Simulation summary

| Compound | Symmetry | Method | Remark | Calculated E_g [eV] | measured |
|---|---|---|---|---|---|
| BrClEu2F2 | P4mm | r2SCAN meta-GGA | - | 1.14 | - |
| alpha-bismuth trioxide | - | HSE06 hybrid DFT | - | 3.26 | band gap 2.85 eV (α, monoclinic) |
| Nd2O6S | C2/c | r²SCAN+rVV10 | 4f levels left out | 5.77 | - |
| calcium magnesium antimonide (Ca3Mg3Sb4) | P3m1 | HSE06 hybrid DFT | - | 1.45 | - |
| Rh-Fe-Ga compound Rh2FeGa | Fm-3m | r2SCAN meta-GGA | - | 0.00 | - |
| zirconium titanium iodide (Zr2TiI6) | P2_1/m | r²SCAN+rVV10 | - | 0.40 | - |
| C3MgN6Na4 | Im-3m | r2SCAN meta-GGA | - | 4.24 | - |
| Cs2(OH)2·H2O | Pmm2 | HSE06 hybrid DFT | - | 4.92 | - |
| Mo-Pt-Zn compound MoPt2Zn | P4/mmm | r2SCAN meta-GGA | - | 0.00 | - |
| TlOF (thallium(III) oxide fluoride) | Pbcm | HSE06 hybrid DFT | - | 0.64 | - |
| Ag2CO3 (disilver carbonate) | C2/c | HSE06 hybrid DFT | - | 2.08 | Ag2CO3 (monoclinic, P21/m): band gap 2.5 eV |
| A15 V3Sn | Pm-3n | DFT (PBE) | - | 0.00 | band gap 0 eV (A15, a metal, no gap) |
| potassium copper scandium selenide (KCuSc2Se4) | R3m | r2SCAN meta-GGA | - | 0.97 | - |
| barium lanthanum lutetium oxide (BaLaLuO4) | Pnma | HSEsol | - | 5.11 | - |
| Sr-Al-Sn compound Sr3Al2Sn2 | Immm | r2SCAN meta-GGA | - | 0.00 | - |
| bismuth oxide (Bi4O7) | P-1 | DD-r²SCANH with spin-orbit coupling | - | 2.50 | band gap 1.82 eV (powder, UV-vis diffuse reflectance) |